DFT results

At the r²SCAN+D3(BJ)-ATM level, α-vanadium(V) oxide (at a pressure of 2 GPa) shows a volume of 12.1 Å³ per atom. Measurements on V2O5 (Pmmn) at ambient pressure find a volume of 12.65 Å³/atom (diffraction).
At the HSE level, ScGaN2 in P3m1 (on the lattice of ScAlN2) shows a calculated smallest direct gap of 3.731 eV.
According to GGA-PBE, LiKTe2 in P63/mmc has a lowest optical phonon at the zone centre (negative if imaginary) of -40.78 cm⁻¹.
According to PBE0@PBE, α-beryllium chloride (+4.5% uniaxial strain parallel to [001]) has a calculated smallest direct gap of 8.706 eV.
According to SevenNet-0 (machine-learned potential), ZrSiO4 in F-43m (-1.5% biaxial strain in the (110) plane) has an energy relative to the unstrained cell of 3.344 meV/atom and a mean in-plane stress, positive in tension of -1.452 GPa.
At the LDA level, SnPbCs2Br6 in Fm-3m (-0.8% uniaxial strain parallel to [001]) shows a hole mass (harmonic mean over directions) of 0.050 m_e, an energy relative to the unstrained cell of 0.504 meV/atom and a uniaxial stress, positive in tension of -0.544 GPa.
At the GGA-PBEsol level, ZrTi3V2N6 in Pmm2 (+1.6% biaxial strain in the (001) plane, other dimensions held) shows a density of states within about 0.4 eV of the Fermi level of 0.604 states/eV per atom, an energy relative to the unstrained cell of 10.10 meV/atom and a mean in-plane stress, positive in tension of 10.50 GPa.
According to GGA-PBE, MoW2NbSi8 in P2/m ((010) plane strained biaxially by +1%) has a calculated band gap of 0.00 eV.
At the PET-OMAD-S (machine-learned potential) level, Al2LuLaO6 in R32 (+3% biaxial strain in (0001), no Poisson relaxation) shows an energy relative to the unstrained cell of 27.30 meV/atom and a mean in-plane stress, positive in tension of 12.89 GPa.
According to optB88-vdW, CrPS4 (chromium thiophosphate) in C2/m has a largest spin moment on one atom of 2.953 μB. As measured, CrPS4 (C2/m) has an ordered moment of 2.8 μB (for Cr, 3 K, neutron powder diffraction).
At the PBE+D3(BJ) level, TaBiCa3O7 in I4mm shows a volume of 16.2 Å³ per atom.
At the MACE-MPA-0 (machine-learned potential) level, GaAlS3 in Cm shows a shear modulus (Hill average) of 31.66 GPa, a Young's modulus (Hill average) of 82.99 GPa, a Poisson's ratio (Hill average) of 0.310, a longitudinal speed of sound in a polycrystal of 5.935 km/s, a transverse speed of sound in a polycrystal of 3.111 km/s and an elastic Debye temperature of 384.4 K.